{"formula": "zinc-blende GaSb", "sg": "F4̄3m", "case": "(110) biaxial strain, ε = +2.4%", "xc": "LDA", "remark": "without LO-TO splitting", "highest zone-center phonon frequency [cm-1]": 220, "measured": "GaSb (F-43m): highest zone-centre phonon 226 cm⁻¹ (by Raman scattering, on a bulk sample)"}
{"formula": "Ta₅NbN₃ (tantalum niobium nitride)", "sg": "Cm", "xc": "PET-MAD-S 1.6 (machine-learned potential)", "shear modulus (Hill average) [GPa]": 109.1, "Young's modulus (Hill average) [GPa]": 284.1, "Poisson's ratio (Hill average)": 0.302, "longitudinal speed of sound in a polycrystal [km/s]": 5.179, "transverse speed of sound in a polycrystal [km/s]": 2.758, "elastic Debye temperature [K]": 386.5}
{"formula": "cubic PbHfO₃", "case": "relaxed from Pmmm", "xc": "PBE", "volume [Å³/atom]": 14.4, "measured": "PbHfO3 (Pbam): volume 13.97 Å³/atom (diffraction)"}
{"formula": "CsAgP₂S₆", "sg": "Imm2", "xc": "mBJ", "remark": "doubtful", "mean electron effective mass [m_e]": 1.43}
{"formula": "RuMnO₄ (ruthenium manganese oxide)", "sg": "Cmmm", "xc": "PBEsol", "remark": "doubtful", "density of states within about 0.2 eV of the Fermi level [states/eV per atom]": 0.514, "spin polarisation near the Fermi level [%]": 17.47, "largest spin moment on one atom [μB]": 2.432}
{"formula": "Sr2MgReO6", "sg": "Fm-3m", "case": "+1.2% shear strain between [001] and [110]", "xc": "PBE", "density of states within about 0.2 eV of the Fermi level [states/eV per atom]": 0.368, "spin polarisation near the Fermi level [%]": 75.78, "largest spin moment on one atom [μB]": 0.734, "energy relative to the unstrained cell [meV/atom]": 0.436, "shear stress [GPa]": 0.929}
{"formula": "TiB", "sg": "Pnma", "case": "+1% biaxial strain in the (001) plane", "xc": "LDA", "longest distance from B to its first shell of neighbours [Å]": 1.800, "strain normal to the (001) plane [%]": -0.411}
{"formula": "HfZrO₄ (hafnium zirconium oxide)", "sg": "P4̄m2", "xc": "PBE", "theoretical smallest direct gap [eV]": 4.482}
{"formula": "Pb2ZrNbO6", "sg": "P4/mmm", "case": "+1% uniaxial strain along [001]", "xc": "PBEsol", "volume [Å³/atom]": 13.7}
{"formula": "L21-TiNi₂Al", "xc": "MACE-MPA-0 (machine-learned potential)", "shear modulus (Hill average) [GPa]": 54.81, "Young's modulus (Hill average) [GPa]": 147.2, "elastic constant C11 [GPa]": 189.3, "elastic constant C12 [GPa]": 139.6, "elastic constant C44 [GPa]": 92.39, "Poisson's ratio (Hill average)": 0.343, "measured": "TiNi2Al (phase not stated): Young's modulus 262.3 GPa (reaction phase in brazed joint, nanoindentation)"}
{"formula": "LiBSiSe₄", "sg": "I4̄", "xc": "PBEsol", "lowest optical phonon at the zone centre (negative if imaginary) [cm⁻¹]": 73.24}
{"formula": "intermetallic ScTaPtZn", "sg": "P4mm", "xc": "PBEsol", "volume [Å³/atom]": 16.7}
{"formula": "Ruddlesden-Popper Sr₂ZrO₄", "sg": "I4/mmm", "xc": "SevenNet-0 (machine-learned potential)", "volume [Å³/atom]": 16.0}
{"formula": "Sr₂HfTiO₆ (strontium hafnium titanium oxide)", "sg": "P4/mmm", "case": "(110) biaxial strain, ε = +4.5%", "xc": "PBEsol", "lattice constant a [Å]": 5.715, "lattice constant c [Å]": 4.200, "density [g/cm³]": 6.037, "mean distance to the nearest neighbour [Å]": 2.170, "shortest distance from Sr to its first shell of neighbours [Å]": 2.857, "longest distance from Sr to its first shell of neighbours [Å]": 2.959}
{"formula": "TaSnTe₄ (tantalum tin telluride)", "case": "2D sheet, in-plane εxx = εyy = +1%", "xc": "RPBE+SOC", "work function [eV]": 4.81}
{"formula": "Zn₂SeTe", "sg": "Pm", "case": "(001) biaxial strain, ε = -2.25%", "xc": "Stillinger-Weber (force field)", "energy relative to the unstrained cell [meV/atom]": 11.98, "mean in-plane stress, positive in tension [GPa]": -3.447}
{"formula": "Cu3Au-type PdCu₃", "case": "(001) biaxial strain, ε = -4.5%", "xc": "PBE", "density of states within about 0.2 eV of the Fermi level [states/eV per atom]": 0.334, "mean Fermi velocity [10⁵ m/s]": 7.395}
{"formula": "SnSi₉ (tin silicide)", "sg": "I4̄", "xc": "PBEsol", "remark": "without LO-TO splitting", "highest zone-center phonon frequency [cm-1]": 497}
{"formula": "GeS", "case": "2D sheet, in-plane εxx = εyy = +1.2%", "xc": "PBE", "theoretical band gap [eV]": 1.85}
{"formula": "intermetallic MnCoAl₂", "sg": "P4/mmm", "case": "under biaxial strain of +2.4% in the (110) plane, other dimensions fixed", "xc": "MACE-MPA-0 (machine-learned potential)", "energy relative to the unstrained cell [meV/atom]": 12.21, "mean in-plane stress, positive in tension [GPa]": 6.191}
{"formula": "Ca₆BiSiN₂", "sg": "Fm3̄m", "xc": "LDA", "bulk modulus [GPa]": 67}
{"formula": "intermetallic Fe₆CoPt", "sg": "P4/mmm", "case": "under uniaxial strain of -3% in the [110] direction", "xc": "PBE", "lattice constant a [Å]": 4.070, "lattice constant c [Å]": 5.905, "density [g/cm³]": 10.01, "mean distance to the nearest neighbour [Å]": 2.492, "shortest distance from Co to its first shell of neighbours [Å]": 2.468, "longest distance from Co to its first shell of neighbours [Å]": 2.468}
{"formula": "Ru₂CoNiSi₈ (ruthenium cobalt nickel silicide)", "sg": "R3m", "xc": "PBE", "volume [Å³/atom]": 14.1}
{"formula": "KLiTaNbO₆", "sg": "R3", "xc": "HSE06", "theoretical band gap [eV]": 4.09}